Computed values

Compound  Space group  Functional  Volume per atom [Å³ per atom]  experimental value
TaVS2  P6_3/mmc  r²SCAN+rVV10  14.9  -
Cu3ZnBeO5  P42mc  r²SCAN+U  10.1  -
C12N  R-3  r²SCAN+rVV10  8.6  -
SnSiF  P2/c  r²SCAN+rVV10  20.7  -
Li2HfTeO6  R3  r²SCAN+rVV10  11.2  -
β-CuI  P-3m1  r²SCAN+rVV10  26.2  CuI (F-43m): volume 29.08 Å³/atom (diffraction)
Fe21Al2B6  Fm-3m  r²SCAN  10.5  -
A15 W  -  r²SCAN  16.1  volume 16.42 Å³/atom (diffraction)
MoRu3  P-6m2  r²SCAN  14.0  -
HfZr2C  P-31m  r²SCAN  18.5  -
Mg6CoFe17O31N  P1  r²SCAN  10.6  -
Ir3Te  P4/nmm  r²SCAN  19.8  -
Mg3Mn2N4  I4/mmm  r²SCAN  10.6  -
Tl2InTaS5  I4/mmm  r²SCAN  29.4  -
MnCrSiO4  Pnma  r²SCAN+U  11.4  -
NiAlAsSe  R-3m  r²SCAN+rVV10  18.7  -
Tc3MnC  Pm-3m  r²SCAN  13.2  -
RaAg2Au4  P-1  r²SCAN  22.7  -
Pt2F7  C2/c  r²SCAN+rVV10  13.3  -
BaMnGe  P4/nmm  r²SCAN  27.0  volume 26.93 Å³/atom (diffraction)
CdCo3S4  P3m1  r²SCAN+rVV10  19.5  -
Y2CoSnO6  R-3m  r²SCAN+U+rVV10  13.6  -
Al2RhSe5  Pmn2_1  r²SCAN+rVV10  22.7  -
ZrGeO  Cmcm  r²SCAN  15.0  -